Calculated properties

At the PW91 level, TiCuAl2 in P3m1 shows a DOS within ~0.2 eV of E_F of 0.733 states/eV per atom.
At the r²SCAN level, phi-AgIn2 in I4/mcm shows a DOS within ~0.2 eV of E_F of 0.378 states/eV per atom.
Experimentally, Lu (P63/mmc) has a shear modulus of 27.2 GPa (single crystal, Hill average of measured single-crystal constants), a Young's modulus of 68.4 GPa (hcp), a C11 of 86.23 GPa (hcp, single crystal, 300 K) and a C12 of 32 GPa (single crystal). At the r²SCAN level, hcp lutetium shows a DOS within ~0.2 eV of E_F of 1.649 states/eV per atom, a Fermi-surface average of v_F of 3.071 10⁵ m/s, a Voigt–Reuss–Hill shear modulus of 30.37 GPa, an E_Hill of 74.90 GPa, a C11 of 92.81 GPa and a C12 of 32.97 GPa.
According to PBEsol+D3(BJ), boron phosphide in #225 has a DOS within ~0.2 eV of E_F of 0.374 states/eV per atom, a Fermi-surface average of v_F of 10.82 10⁵ m/s and an energy relative to wurtzite of 927.8 meV/atom.
According to optB86b-vdW, AlB2-type tantalum diboride in #191 has a DOS within ~0.2 eV of E_F of 0.334 states/eV per atom, a Fermi-surface average of v_F of 8.719 10⁵ m/s, a Drude ħω_p (rms average over x, y and z) of 9.009 eV, an intraband plasma frequency ω_p (E ∥ ab) of 8.948 eV, an intraband plasma frequency ω_p (E ∥ c) of 9.130 eV and a mean ρ_0 × λ over crystal directions of 5.848 10⁻¹⁶ Ω m².
According to optB88-vdW, B2 CuPd in #221 (remark: doubtful) has a DOS within ~0.2 eV of E_F of 0.678 states/eV per atom.
At the WC level, rock-salt lanthanum monosulfide (-1% biaxial strain in the (001) plane) shows a DOS within ~0.2 eV of E_F of 0.546 states/eV per atom and a Fermi-surface average of v_F of 7.174 10⁵ m/s.
According to r²SCAN, Hf2TiC2N in P3m1 has a DOS within ~0.2 eV of E_F of 0.199 states/eV per atom, a Voigt–Reuss–Hill shear modulus of 196.1 GPa, an E_Hill of 468.4 GPa, a C11 of 519.5 GPa, a C12 of 126.2 GPa and a C13 of 121.8 GPa.
According to r²SCAN, WRu2Al in #225 (on the lattice of NbRu2Al) has a DOS within ~0.2 eV of E_F of 1.313 states/eV per atom and a Fermi-surface average of v_F of 2.190 10⁵ m/s.
According to vdW-DF-C09, Ti3Ru2Al in #123 has a DOS within ~0.2 eV of E_F of 0.623 states/eV per atom.
According to GGA-PBEsol, TaV2CN2 in #156 has a DOS within ~0.2 eV of E_F of 0.508 states/eV per atom, a Voigt–Reuss–Hill shear modulus of 217.2 GPa, an E_Hill of 534.6 GPa, a C11 of 592.0 GPa, a C12 of 205.6 GPa and a C13 of 137.0 GPa.
According to r²SCAN+D3(BJ), L12 Ag3Au (on the lattice of Ag3In) has a DOS within ~0.2 eV of E_F of 0.270 states/eV per atom and a Fermi-surface average of v_F of 10.70 10⁵ m/s.
At the GGA-PBEsol level, BaLi5 in #191 shows a DOS within ~0.2 eV of E_F of 0.837 states/eV per atom, a Voigt–Reuss–Hill shear modulus of 4.63 GPa, an E_Hill of 12.35 GPa, a C11 of 18.81 GPa, a C12 of 8.82 GPa and a C13 of 9.70 GPa.
At the DFT-LDA level, TiTaNbAl5 in #123 shows a DOS within ~0.2 eV of E_F of 0.367 states/eV per atom.
According to GGA-PBE, Ta2WN3 in #189 has a DOS within ~0.2 eV of E_F of 0.494 states/eV per atom.
According to r²SCAN, purple plague in #225 (on the lattice of AuIn2) has a DOS within ~0.2 eV of E_F of 0.348 states/eV per atom, a Fermi-surface average of v_F of 10.62 10⁵ m/s, a Drude ħω_p (rms average over x, y and z) of 6.966 eV and a mean ρ_0 × λ over crystal directions of 12.12 10⁻¹⁶ Ω m².
At the GGA-PBEsol level, HfRh3 in #221 (-3.6% biaxial strain in the (001) plane, other dimensions held) shows a DOS within ~0.2 eV of E_F of 0.786 states/eV per atom, a Fermi-surface average of v_F of 4.759 10⁵ m/s, a Drude ħω_p (rms average over x, y and z) of 6.491 eV, an intraband plasma frequency ω_p (E ∥ ab) of 6.598 eV, an intraband plasma frequency ω_p (E ∥ c) of 6.273 eV and a mean ρ_0 × λ over crystal directions of 6.918 10⁻¹⁶ Ω m².
According to GGA-PBE, AlMoC2 in #187 (on the lattice of AlNbC2) has a DOS within ~0.2 eV of E_F of 0.272 states/eV per atom and a Fermi-surface average of v_F of 6.853 10⁵ m/s.
At the r²SCAN level, Nb3Ir in #223 (on the lattice of Nb3Au) shows a DOS within ~0.2 eV of E_F of 0.561 states/eV per atom.
At the WC level, W4Mo in R-3m shows a DOS within ~0.2 eV of E_F of 0.491 states/eV per atom.
According to GGA-PBEsol, AlB2-type TiB2 in P6/mmm has a DOS within ~0.2 eV of E_F of 0.125 states/eV per atom, a mean ρ_0 × λ over crystal directions of 23.49 10⁻¹⁶ Ω m², a ρ_0λ within the basal plane of 21.47 10⁻¹⁶ Ω m² and a (ρλ)_c of 28.93 10⁻¹⁶ Ω m².
According to DFT-LDA, TiWAlC in #186 (on the lattice of TiWRuC) has a DOS within ~0.2 eV of E_F of 0.399 states/eV per atom.
At the GGA-PBE level, B2 RuGa (at 3 GPa) shows a DOS within ~0.2 eV of E_F of 0.939 states/eV per atom and a Fermi-surface average of v_F of 4.617 10⁵ m/s.
According to r²SCAN, LaCu2 in #191 (at 7.5 GPa) has a DOS within ~0.2 eV of E_F of 0.563 states/eV per atom, a Fermi-surface average of v_F of 5.716 10⁵ m/s, a Drude ħω_p (rms average over x, y and z) of 5.517 eV, an intraband plasma frequency ω_p (E ∥ ab) of 5.890 eV, an intraband plasma frequency ω_p (E ∥ c) of 4.684 eV and a mean ρ_0 × λ over crystal directions of 10.64 10⁻¹⁶ Ω m².